Computed values

platinum (space group Im-3)
functional: DFT (r2SCAN)
volume per atom: 15.8 Å³ per atom
observed: Pt (Fm-3m): volume = 15.09 Å³/atom (diffraction)

Y2Co3Ru (space group R-3m)
functional: DFT (r2SCAN)
volume per atom: 16.2 Å³ per atom

LuAl3C3 (space group Pbca)
functional: r2SCAN+rVV10
volume per atom: 12.0 Å³ per atom

rhombohedral aluminum carbide
functional: HSEsol
volume per atom: 11.3 Å³ per atom
observed: volume = 11.42 Å³/atom (diffraction)